According to r²SCAN, C15b Laves phase CaMgNi$_4$ (remark: without LO-TO splitting) has a highest Γ-point phonon frequency of 286 1/cm.
According to PBEsol, CsLiZnTe$_2$ in P3m1, no. 156 has a bulk modulus B of 25 GPa.
At the WC level, Sr2AuP in Fm-3m shows a computed smallest valence-to-conduction band gap at the same k-point of 0.878 eV.
According to PET-OMat-S (machine-learned potential), Y$_3$HfCu$_2$ in P4/mmm, no. 123 has a C$_{44}$ of 41.70 GPa, a Poisson's ratio (Voigt–Reuss–Hill average) of 0.287, a speed of sound (longitudinal, polycrystalline) of 3.997 km s⁻¹, an isotropic aggregate V$_S$ of 2.183 km s⁻¹ and a Debye temperature (elastic) of 255.9 K.
According to PBEsol, Ag$_2$GeO$_3$ (silver metagermanate) in Cc, no. 9 has a frequency of the lowest Γ-point optical mode (negative values denote imaginary frequencies) of 26.70 1/cm.
According to r²SCAN, FH$_2$RbSr in P4/mmm, #123 has a formation energy from the elements of -1.51 eV per atom.
According to r2SCAN+D3(BJ), rutile stannic oxide in P4$_2$/mnm, no. 136 has an average ε$_∞$ of 4.115 and an orientationally averaged refractive index in the long-wavelength limit of 2.028. As measured, it has an electronic permittivity of 4 (rutile, directional average) and a refractive index of 1.9968 (cassiterite, at 589 nm, anisotropic crystal).
At the PBEsol level, HfNbC$_2$ in P4/mmm, no. 123 (remark: without LO-TO splitting) shows a highest Γ-point phonon frequency of 629 1/cm.
According to r²SCAN, LiFeBr$_4$ in Cmmm, no. 65 (remark: doubtful: it relaxed to a cell whose proportions differ from the given one's by over 8%) has a formation energy from the elements of -1.11 eV per atom.
According to HSE06+BSE, cubic double perovskite strontium aluminum tantalate (P = 10 GPa) has a binding energy of the lowest Q = 0 exciton of 0.679 eV and a n(589 nm) with excitonic effects of 2.122.
According to rVV10, SiCl$_3$ in R$\bar{3}$, no. 148 (P = 4 GPa) (remark: without LO-TO splitting) has a highest Γ-point phonon frequency of 620 1/cm.
According to LDA, Pb$_5$Si$_3$ in Amm2, no. 38 has an average volume per atom of 29.6 Å3/atom.
According to WC, Si2GeSn in P3m1 (-1% biaxial strain in the (10-10) plane) has an electronic DOS in a window of about ±0.2 eV centered on the Fermi energy of 0.132 states/eV per atom, a ΔE vs. the undeformed cell of 2.137 meV per atom and a mean biaxial stress (tension positive) of -1.428 GPa.
According to PET-OMAD-S (machine-learned potential), In3BN2P2 in P-4m2 (+0.75% biaxial strain in the (001) plane) has a frequency of the lowest Γ-point optical mode (negative values denote imaginary frequencies) of 73.98 1/cm.
According to GFN1-xTB (tight binding), SnGe$_4$ in R3m, no. 160 (remark: without LO-TO splitting) has a highest Γ-point phonon frequency of 247 1/cm.
At the PBEsol level, CdZn3S3Te in Cm shows a VRH shear modulus G of 24.29 GPa, a modulus of elasticity (Hill average) of 64.36 GPa, a Poisson's ratio (Voigt–Reuss–Hill average) of 0.325, a speed of sound (longitudinal, polycrystalline) of 4.370 km s⁻¹ and an isotropic aggregate V$_S$ of 2.225 km s⁻¹.
At the PET-OMat-S+D3(BJ) (machine-learned potential) level, MgAl$_2$Se$_4$ in I$\bar{4}$2m, no. 121 shows a VRH shear modulus G of 18.19 GPa, a modulus of elasticity (Hill average) of 47.60 GPa, a relative energy vs. the P$\bar{4}$2m polymorph of -2.27 meV per atom and a Poisson's ratio (Voigt–Reuss–Hill average) of 0.308.
At the r²SCAN level, Al$_5$C$_3$N in P6$_3$mc, no. 186 (under biaxial strain of +1% in the (0001) plane) shows a perpendicular strain ε$_⊥$ along the (0001) normal of -0.307 %.
According to PET-MAD-S 1.6 (machine-learned potential), Mg$_3$ZnS$_3$Te in R3m, no. 160 has a frequency of the lowest Γ-point optical mode (negative values denote imaginary frequencies) of 86.96 1/cm.
At the MACE-MPA-0 (machine-learned potential) level, Rb$_2$In$_2$PbSn in P4mm, no. 99 shows an average volume per atom of 38.2 Å3/atom.
According to r²SCAN, NbZn$_2$Ga in P4/mmm, no. 123 (-2.25% [100] uniaxial strain) has a lattice parameter c of 4.007 Å, a mass density of 8.217 g/cc, an average distance from each atom to its closest neighbor of 2.721 Å, a smallest first-neighbour distance of gallium of 2.721 Å, a maximum distance from Ga to its first-shell neighbors of 2.797 Å and a strain averaged over the two transverse directions of 0.643 %.
At the SevenNet-l3i5 (machine-learned potential) level, BaCu2Te2 in P-3m1 shows a formation energy from the elements of -0.69 eV per atom.
At the rigid-ion Morse (force field) level, hexagonal gadolinium(III) oxide in P$\bar{3}$m1, no. 164 (+1.12% shear, axes [1$\bar{1}$00] and [0001]) (remark: without LO-TO splitting) shows a highest Γ-point phonon frequency of 497 1/cm. Measurements on unstrained Gd2O3 (Ia-3) find a highest zone-centre phonon of 569 cm⁻¹ (powder, Raman).
According to MS0, Ca2LaInN in P4/mmm has a formation energy from the elements of -0.80 eV per atom.
At the PBEsol level, Sr$_2$ZnN$_2$ in C2/m, no. 12 shows an average volume per atom of 18.6 Å3/atom. Measurements on Sr2ZnN2 (I4/mmm) find a volume of 19.24 Å³/atom (diffraction).
At the PBEsol level, NaMgHgSb in F$\bar{4}$3m, no. 216 shows an average volume per atom of 23.4 Å3/atom.
According to BLYP, Zr$_2$WGe$_2$Si$_4$ in C222, no. 21 has an electronic DOS in a window of about ±0.2 eV centered on the Fermi energy of 0.260 states/eV per atom.
According to PBEsol, tetragonal lead titanium oxide (under biaxial strain of +1% in the (100) plane) has a ΔE vs. the undeformed cell of 1.128 meV per atom and a mean biaxial stress (tension positive) of 1.385 GPa.
At the PET-MAD-S 1.6 (machine-learned potential) level, MgGeN2 in P3m1 shows a frequency of the lowest Γ-point optical mode (negative values denote imaginary frequencies) of 171.8 1/cm.
At the r²SCAN level, pyrite-type titania in Pa$\bar{3}$, no. 205 shows an average ε$_∞$ of 8.617, an orientationally averaged refractive index in the long-wavelength limit of 2.936 and a linear birefringence (e-ray index minus o-ray index) of 0.000. Experimentally, TiO2 (phase not stated) has a refractive index of 2.7 (at 632 nm, 298 K). Experimentally, TiO2 (rutile, P42/mnm) has an electronic permittivity of 7.37 (weighted mean over directions) and a size of the birefringence of 0.285.
According to r²SCAN, NbMo$_2$Al in Ama2, no. 40 (with the lattice vectors of WMo$_2$Al) has an electron-phonon coupling constant λ of 0.665 and an electronic mean free path at room temperature of 2.394 nm.
At the HSE06 level, monoclinic nickel(II) tungstate (biaxially strained by +3% in the (100) plane, cell otherwise fixed) (remark: not the ground state; without LO-TO splitting) shows a highest Γ-point phonon frequency of 884 1/cm. In the lab, unstrained NiWO4 (monoclinic wolframite, P2/c) shows a highest zone-centre phonon of 892 cm⁻¹ (single crystal, 300 K, polarized Raman scattering).